Calculated properties

Formula & Space group & Functional & Remark & Result & experiment \\
\hline
Co$_3$Ni$_2$ & R$\bar{3}$m, #166 & HSE06 & - & density of states within about 0.2 eV of the Fermi level 0.471 states/eV per atom; spin polarisation near the Fermi level -55.63 %; largest spin moment on one atom 2.153 μB & - \\
indium monoantimonide & P4$_2$/mnm, #136 & r²SCAN & - & volume 37 Å³/atom & InSb (F-43m): volume 33.85 Å³/atom (diffraction) \\
MnFe$_4$Pt$_3$Co$_4$ & Pmmm, #47 & HSE06 & doubtful: it relaxed to a cell whose proportions differ from the given one's by over 8% & computed band gap 0.0 eV & - \\
LaAsS & Pnma & vdW-DF3-opt2 & doubtful: it includes the strain energy of another functional's geometry & formation energy -1.8 eV/atom & - \\